DFT (PBEsol) run on Co6Ti7 (space group R-3m, no. 166) finished: volume = 12.9 Å³ per atom
rigid-ion Morse (force field) run on Ca2SnSiO6 (space group C2/m) finished: volume = 11.0 Å³ per atom
PET-OMat-S (machine-learned potential) run on Bi2CoHf4 (space group I4/mcm, no. 140) finished: volume = 22.8 Å³ per atom
Tersoff (force field) run on SiO2 (space group R32, no. 155) finished: volume = 17.2 Å³ per atom; vs expt.: SiO2 (P3121): volume 12.58 Å³/atom (diffraction)
PET-OMat-S (machine-learned potential) run on PdAg2Co3Sb6 (space group R-3, no. 148) finished: volume = 19.9 Å³ per atom
DFT (PBEsol) run on InAuZr (space group P-62m, no. 189) finished: volume = 20.2 Å³ per atom
MACE-MPA-0 (machine-learned potential) run on Rb3OI (space group P63/mmc, no. 194) finished: volume = 38.5 Å³ per atom
DFT (PBEsol) run on SnFe5 (space group P2/m, no. 10) finished: volume = 12.3 Å³ per atom